DFT results

r2SCAN run on YCuSi (yttrium copper silicide) in Pmmm, neutral vacancy on the Y sublattice (next to 4 Cu and 8 Si), 24-atom simulation cell, with respect to the elemental phases (remark: doubtful: it includes the strain energy of another functional's geometry) finished: E_f = 4.48 eV
HSE06+D3 run on BiSeBr in P63mc, sheet, 4 layers (remark: doubtful: two programs disagree under rev-vdW-DF2) finished: calculated direct gap Eg,dir = 1.401 eV; vs observed: BiSeBr (Pnma): smallest direct gap 1.54 eV (film, room-temperature photoluminescence peak)
GAM run on MnPt3O8 (manganese platinum oxide) in R-3m, sheet, 1-layer slab (remark: not the ground state) finished: EA = 5.86 eV
r2SCAN run on Ti-Au-Al compound Ti3AuAl2 in P4/mmm, (110) facet, 8.0 Å slab finished: mean distance to the closest neighbouring atom = 2.787 Å, extent of the slab's atomic coordinates along the surface normal = 6.056 Å, shortest interatomic contact = 2.783 Å